How well do first-principles methods describe C14H18Cl2N6O6 (P-1)?

Volume. Calculations give 9.57 Å³/atom with r2SCAN+rVV10. Experiment gives 10.01 Å³/atom (100 K, diffraction).